First-principles data

[HSE06, on the structure from r2SCAN+U] La2CoHfO6 (P21/c): electronic permittivity = 4.36
[HSE] Bi6 O20 P4 Pb1 (P-1, No. 2): electronic permittivity = 4.07, lowest optical vibration at Γ = 29 cm⁻¹, highest vibration at Γ, with the longitudinal shift = 1137 cm⁻¹
[r²SCAN] monoclinic LaTaO4: electronic permittivity = 4.73, lowest optical vibration at Γ = 29 cm⁻¹, highest vibration at Γ, with the longitudinal shift = 865 cm⁻¹ [expt.: electronic permittivity 4.63 (monoclinic P21/c, ceramic, 300 K, infrared reflectivity fit)]
[r²SCAN] B1 Nd1 O3 (Pnma, No. 62): electronic permittivity = 3.56, lowest optical vibration at Γ = 104 cm⁻¹, highest vibration at Γ, with the longitudinal shift = 1416 cm⁻¹